When GeSi2N4 [Pm] (+1.6% uniaxial strain along [001], other dimensions held) is calculated with HSE06@PBE, the theoretical energy band gap is 5.1 eV.
We ran r²SCAN on hexagonal Be3InPAs2 [No. 187] and found that its density of states within about 0.2 eV of the Fermi energy is 0.286 states/eV per atom.
We ran LDA on trigonal Ge2SbAsTe5 [No. 156] and found that its V/N is 27 Å³ per atom.
We ran EAM (force field) on Co5Ag6Cu [P3m1] (-2.4% biaxial strain in the (10-10) plane) and found that its V/N is 14 Å³ per atom.
We ran PBE on rhombohedral Mg2Hg3S4Se [No. 160] and found that its density is 5.452 g/cm³, its mean NN distance is 2.534 Å, its lattice constant a is 4.211 Å, its cell length c is 51.02 Å and its mean distance d_avg of the 4 nearest atoms from the Hg site is 2.599 Å.
When NaY2Zn8In [Pmm2] is calculated with vdW-DF-C09, the ΔHf is -0.2 eV/atom.
We ran PBE+D3 on monoclinic NaBS2 [No. 14] (remark: doubtful) and found that its average electron effective mass is 1.01 mₑ.
When trigonal InYAl4N6 [No. 156] is calculated with PBEsol, the average electron effective mass is 0.26 mₑ.
We ran HSE06@PBE on trigonal SrGaSiH [No. 156] and found that its theoretical energy band gap is 1.0 eV.
When L12 Ni3Fe is calculated with PBEsol, the elastic stiffness c12 is 180.3 GPa, the elastic stiffness c44 is 150.8 GPa and the maximum local spin moment is 2.866 μ_B. When it is measured, the C12 is 153.8 GPa (rectangular parallelepiped resonance), the C44 is 123 GPa (rectangular parallelepiped resonance) and the ordered moment is 3 μB (for Fe, ordered alloy, approximate value, neutron scattering).
We ran PET-MAD-S 1.6 (machine-learned potential) on trigonal Ti2TaCu3 [No. 156] and found that its V/N is 15 Å³ per atom.
We ran PBEsol on monoclinic MgNb2O6 [No. 13] and found that its hole effective mass mh* harmonically averaged over directions is 3.136 mₑ and its ΔE vs. Pbcn order is 88.08 meV atom⁻¹.
When normal spinel CoGa2O4 is calculated with PBE+U, the magnetic moment is 0.0 μ_B/atom.
When tetragonal Co2B [No. 140] is calculated with LDA (remark: doubtful), the magnetic moment is 0.5 μ_B/atom. When it is measured, the saturation moment per atom is 0.507 μB (printed per 3d atom).
We ran PBEsol on orthorhombic FePt2Mn [No. 47] (-2% uniaxial strain along [010]) and found that its density of states within about 0.4 eV of the Fermi energy is 0.678 states/eV per atom, its maximum local spin moment is 3.398 μ_B, its total energy per atom referenced to zero strain is 3.455 meV atom⁻¹ and its uniaxial stress (tension positive) is -3.949 GPa.
We ran PBE on MnPd2Sb [P4/mmm] (spins ferromagnetic) and found that its density of states within about 0.4 eV of the Fermi energy is 0.651 states/eV per atom, its electron spin polarization in an energy window around EF is -10.77 % and its maximum local spin moment is 3.984 μ_B. In experiments on MnPd2Sb (Fm-3m), the ordered moment is 4.4 μB (for Mn, magnetic and neutron diffraction study).
We ran LDA on monoclinic GaAsP2Se6 [No. 4] and found that its hole effective mass mh* harmonically averaged over directions is 0.639 mₑ.
When tetragonal YSc2AlN4 [No. 139] (-2.4% uniaxial strain along [001]) is calculated with PBE, the lattice constant a is 4.646 Å, the cell length c is 8.620 Å, the density is 4.673 g/cm³, the mean NN distance is 2.109 Å, the shortest bond length from Y to its first coordination sphere is 2.323 Å and the d_max from Y to its first coordination shell is 2.334 Å.
When D022 TiAl3 [I4/mmm] is calculated with r²SCAN, the density of states within about 0.2 eV of the Fermi energy is 0.403 states/eV per atom and the average electron speed at the Fermi level is 5.013 10⁵ m/s.
We ran PBE on monoclinic Y2Al3BN6 [No. 8] (at 1.5 GPa) and found that its theoretical minimum direct energy gap is 2.323 eV.
We ran LDA on monoclinic HfV2IrO8 [No. 12] (remark: doubtful) and found that its ΔHf is -2.7 eV/atom.
When Zr2V3W4Mo [Cmm2] (+1% uniaxial strain along [010]) is calculated with r²SCAN, the lattice constant a is 3.139 Å, the unit-cell edge length b is 4.646 Å, the cell length c is 22.12 Å, the density is 12.01 g/cm³, the mean NN distance is 2.616 Å and the shortest bond length from V to its first coordination sphere is 2.536 Å.
When monoclinic GeSiO4 [No. 4] (on the lattice of SnSiO4) is calculated with HSE06@PBE, the theoretical energy band gap is 5.8 eV.
When an ultrathin sheet of GeSe (+0.5% biaxial strain in its plane) is calculated with PBEsol (remark: without LO-TO splitting), the top zone-centre optical mode is 239 cm⁻¹.